Computed values

* Fe14CoCd [Cmmm], +1.2% biaxial strain in the (001) plane: r²SCAN net magnetic moment 2.5 μB/atom
* hexagonal TiCoGe [#189]: TM net magnetic moment 0.1 μB/atom
* tetragonal MgRuO4 [#141]: PBEsol net magnetic moment 0.0 μB/atom
* monoclinic MgMn2HgSTe3 [#6]: LDA (remark: not the ground state) net magnetic moment 1.2 μB/atom
* T-GdTaO4: r²SCAN net magnetic moment 1.2 μB/atom; vs measured: GdTaO4 (C2/c): saturation moment per atom 1.147 μB (powder, saturating magnetisation at 2 K and 9 T)
* orthorhombic MnPt4Li3 [#47]: LDA net magnetic moment 0.5 μB/atom
* Co3Ni5 [Pmm2]: HSE06 net magnetic moment 1.3 μB/atom
* monoclinic CrIBr2 [#5], AFM, alternating (001) planes: r²SCAN net magnetic moment 0.0 μB/atom